crystal & symmetry & system & method & remark & result & experiment \\
\hline
TlInI2 & - & sheet & GGA-PBE & - & calculated band gap 2.25 eV & - \\
GeSb2Se4 & R3m & S substituting for Se (next to 6 Sb), 1 in 16 & HSE06@PBE & - & calculated widest gap near the Fermi level 0.668 eV; calculated gap between filled and empty levels 0.668 eV & - \\
InGaAlAs3 & No. 156 & Si replacing In, 1 in 4 & LDA & doubtful & substitution energy 0.80 eV & - \\
Mg2TiSiO6 & No. 146 & neutral vacant Ti site, 40-atom cell & GGA-PBEsol & - & mean outward shift of the defect site's first shell of neighbours 0.179 Å; largest shift of a host atom 0.314 Å & - \\
RhCoAl2 & P4/mmm & neutral Co vacancy, 32-atom cell & GGA-PBEsol & - & density of states within about 0.4 eV of the Fermi level 0.335 states/eV per atom; net spin moment of the cell 0.001 μB; largest spin moment on one atom 0.000 μB & - \\
Cs2PtC2 & P-3m1 & Ir substituting for Pt, 1 in 6 & PET-OMat-S (machine-learned potential) & - & substitution energy 1.65 eV & - \\
WMoS2Se2 & No. 6 & - & r2SCAN+D3(BJ) & - & calculated band gap 0.97 eV & WMoS2Se2 (alloy, P63/mmc): optical gap = 1.74 eV (nanostructure, UV-Vis absorbance) \\
Li2Ge2TaNbO10 & No. 11 & - & GGA-PBE & - & hole mass (harmonic mean over directions) 2.586 m_e; energy of mixing from LiGeNbO5 and LiGeTaO5 in the Pnma structure 1.035 meV/atom & - \\
IrNiSi2 (0 1 0) & No. 26 & 17.9 Å film & GGA-PBE & - & mean distance to the nearest neighbour 2.334 Å; distance between the film's outermost nuclei 16.80 Å; shortest distance between two atoms 2.312 Å & - \\
Na3AgLi4Se4 & No. 215 & - & GGA-PBE & - & energy of formation -0.99 eV per atom & - \\
Pt2GeSi (0 1 0) & No. 11 & 7.3 Å film & GGA-PBEsol & - & mean distance to the nearest neighbour 2.397 Å; distance between the film's outermost nuclei 5.868 Å; shortest distance between two atoms 2.349 Å & - \\
roquesite (CuInS2) & - & (1 1 0) slab, 7.9 Å film & r²SCAN & - & electron affinity 4.34 eV & CuInS2 (chalcopyrite, I-42d): electron affinity = 4.04 eV \\
BaIn2Al2 & Imm2 & - & r²SCAN & - & density of states within about 0.4 eV of the Fermi level 0.264 states/eV per atom & - \\
LiOH & No. 129 & sheet, 3 layers & HSE06@PBE & - & ionization potential 6.36 eV & - \\
diamond cubic Si & No. 227 & neutral F at an interstitial site, 32-atom cell, from the pure elements & GGA-PBE & - & defect formation energy -1.36 eV & - \\
Lu4Ag2LiCuS8 & Cm & - & GGA-PBEsol & - & hole mass (harmonic mean over directions) 0.569 m_e; energy of mixing from Lu2AgCuS4 and Lu2AgLiS4 in the Pm structure 4.146 meV/atom & - \\
GeSi5 & P2/m & - & MACE-MPA-0 (machine-learned potential) & - & volume 20.9 Å³ per atom & - \\
PbSiAs2 & No. 160 & sheet, 2 layers & PBE+D3(BJ) & - & mean distance to the nearest neighbour 2.462 Å; height between the outermost atoms 13.63 Å; mean spacing of the layers 8.716 Å & - \\
TiO2-II (0 1 0) & No. 60 & 11.0 Å film & GGA-PBE & - & electron affinity 4.45 eV & TiO2 (phase not stated): electron affinity = 3.9 eV \\
MgZnO2 & No. 156 & - & HSE06@PBE & - & calculated smallest direct gap 3.463 eV & MgZnO2 (alloy, P63mc): band gap = 4.5 eV (film) \\
SnGe2SiO8 & C2 & - & LAK & doubtful: it includes the strain energy of another functional's geometry & energy of mixing from Ge3SiO8 and Sn3SiO8 in the C2 structure -1.850 meV/atom & - \\
In5PAs4 (1 0 0) & No. 119 & 8.7 Å film & r²SCAN & - & electron affinity 4.07 eV & - \\
Mg2Be4PN3 & No. 8 & - & GGA-PBE & doubtful: it includes the strain energy of another functional's geometry & energy of mixing from MgBe2N2 and MgBe2P2 in the P-3m1 structure 191.3 meV/atom & - \\
Hf4InAlC2 & P-6m2 & Zn substituting for In, 1 in 4 & GGA-PBE & - & lattice constant a 3.290 Å; lattice constant c 14.61 Å; mean distance from the doped site to its 12 nearest neighbours 3.201 Å; change in volume per atom -0.745 % & - \\